Computed values

- GaNi2Al (space group Fm-3m): r2SCAN mean density of states in a window of roughly ±0.2 eV centred on E_F 0.411 states/eV per atom, avg. Fermi velocity v_F 7.366 10⁵ m/s, Voigt–Reuss–Hill shear modulus 64.62 GPa, E_VRH 172.8 GPa, elastic stiffness coefficient c11 209.5 GPa, elastic stiffness coefficient c12 159.8 GPa
- MgMoN2 (space group R-3m), on the lattice of MgTiN2: r2SCAN mean density of states in a window of roughly ±0.2 eV centred on E_F 0.317 states/eV per atom, avg. Fermi velocity v_F 4.024 10⁵ m/s, Voigt–Reuss–Hill shear modulus 159.3 GPa, E_VRH 395.2 GPa, elastic stiffness coefficient c11 471.0 GPa, elastic stiffness coefficient c12 112.6 GPa
- RbPrSe2 (space group R-3m), at 1.5 GPa: mBEEF (remark: doubtful) mean density of states in a window of roughly ±0.2 eV centred on E_F 0.792 states/eV per atom
- Heusler TiCo2Al, +3% uniaxial strain along [001]: WC mean density of states in a window of roughly ±0.2 eV centred on E_F 0.546 states/eV per atom, avg. Fermi velocity v_F 2.672 10⁵ m/s, spin polarization near E_F 50.78 %, maximum local spin moment 0.559 μ_B [experiment: unstrained TiCo2Al (Fm-3m): ordered moment = 0.35 μB (for Co)]